Simulation summary

6H-SiC
functional: Tersoff (force field)
cell volume per atom: 9.8 Å³/atom
measured: volume 10.36 Å³/atom (6-layer polytype, diffraction)

BFCl2 in Cmcm, no. 63, at 3 GPa
functional: optB88-vdW
cell volume per atom: 17.4 Å³/atom

LuWO4 in P2/c, no. 13, at 5 GPa
functional: r2SCAN+SOC
cell volume per atom: 11.4 Å³/atom

Ta2O5 in C2/m, no. 12, -2% biaxial strain in the (100) plane
functional: r2SCAN+D3(BJ)-ATM+SOC
cell volume per atom: 16.4 Å³/atom
measured: unstrained Ta2O5 (Pmmm): volume 12.73 Å³/atom (diffraction)

CoB in Pnma, no. 62, +0.8% biaxial strain in the (001) plane
functional: rev-vdW-DF2
cell volume per atom: 7.7 Å³/atom
measured: unstrained CoB (Pnma): volume 7.86 Å³/atom (diffraction)

Rb2AcBiS4 in P2/m, no. 10, at 4 GPa
functional: DFT (PBEsol)
cell volume per atom: 27.5 Å³/atom

Hf2ZrGa3 in Cmmm
functional: HSE06 hybrid DFT
cell volume per atom: 18.4 Å³/atom

SnCu in R-3m
functional: DFT (PBEsol)
cell volume per atom: 18.2 Å³/atom
measured: SnCu (P63/mmc): volume 19.33 Å³/atom (diffraction)

Ca2GeO4 in Ama2, no. 40
functional: rigid-ion Morse (force field)
cell volume per atom: 13.6 Å³/atom
measured: Ca2GeO4 (Pnma): volume 14.46 Å³/atom (295 K, diffraction)

Bi2O2Se in I4/mmm, no. 139, +3% biaxial strain in the (110) plane
functional: B1WC
cell volume per atom: 18.7 Å³/atom
measured: unstrained Bi2O2Se (I4/mmm): volume 18.49 Å³/atom (diffraction)

AlN in Fm-3m, no. 225, at 20 GPa
functional: DFT (PBEsol)
cell volume per atom: 7.8 Å³/atom
measured: AlN (P63mc) at ambient pressure: volume 10.43 Å³/atom (diffraction)

α-Sr2VO4, +2% biaxial strain in the (001) plane
functional: r2SCAN meta-GGA
cell volume per atom: 13.4 Å³/atom
measured: unstrained Sr2VO4 (I4/mmm): volume 13.22 Å³/atom (diffraction)

NiZrO3 in R-3, no. 148, +1% biaxial strain in the (10-10) plane
functional: rigid-ion Morse (force field)
cell volume per atom: 11.9 Å³/atom

LaPdNiZn in R3m, no. 160
functional: r2SCAN meta-GGA
cell volume per atom: 19.3 Å³/atom

MgCuP in P-62m, no. 189
functional: r2SCAN meta-GGA
cell volume per atom: 14.6 Å³/atom

CaPt2BP in I4mm, no. 107
functional: PET-OMat-S (machine-learned potential)
cell volume per atom: 15.1 Å³/atom

fluorite-type ErH2
functional: r2SCAN meta-GGA
cell volume per atom: 11.4 Å³/atom
measured: volume 11.20 Å³/atom (diffraction)

Cd2Zn3Se5 in R3m, no. 160
functional: r2SCAN meta-GGA
cell volume per atom: 25.1 Å³/atom

CsLiI2 in P4/nmm, no. 129
functional: GAM
cell volume per atom: 45.2 Å³/atom

BeTe in R-3m, no. 166
functional: r2SCAN+D3(BJ)
cell volume per atom: 23.4 Å³/atom

Ta3PtN in Pmmm, no. 47
functional: DFT (PBEsol)
cell volume per atom: 14.5 Å³/atom

ZrNi2Si2 in I4/mmm, no. 139
functional: BLYP
cell volume per atom: 14.5 Å³/atom
measured: volume 13.61 Å³/atom (diffraction)

Hf6NiGe2 in P-62m, no. 189, +0.5% uniaxial strain along [0001]
functional: DFT (PBEsol)
cell volume per atom: 18.5 Å³/atom

MgS in P42/mnm, no. 136, at 6 GPa
functional: PET-OMat-S (machine-learned potential)
cell volume per atom: 16.6 Å³/atom
measured: MgS (Fm-3m) at ambient pressure: volume 17.61 Å³/atom (diffraction)